DFT results

compound, space group, case, theory, result, experimental value
molybdenum diboride, P6_3/mmc, "nitrogen incorporated on the boron sublattice (site 2 of 3), 1 in 32", MACE-MPA-0 (machine-learned potential), substitution energy 2.66 eV, -
alpha-PbO2-type titanium(IV) oxide, -, -, hybrid DFT (HSE06), computed lowest direct bandgap 4.190 eV, "TiO2 (anatase, I41/amd): smallest direct gap 3.5 eV"
WTiTe3Se, -, sheet, DFT (PBEsol), "near-Fermi-level density of states (DOS, window half-width ≈ 0.4 eV) 0.637 states/eV per atom; ΔE_mix vs. isostructural 2D WTiTe4 and 2D WTiSe4 -15.16 meV atom⁻¹", -
α-quartz SiO2, P3221, "(0001) surface, 5.4 Å film", DFT (PBEsol), computed lowest direct bandgap 3.579 eV, "bulk SiO2 (P42/mnm): optical gap 8.75 eV (single crystal, 290 K, optical absorption threshold)"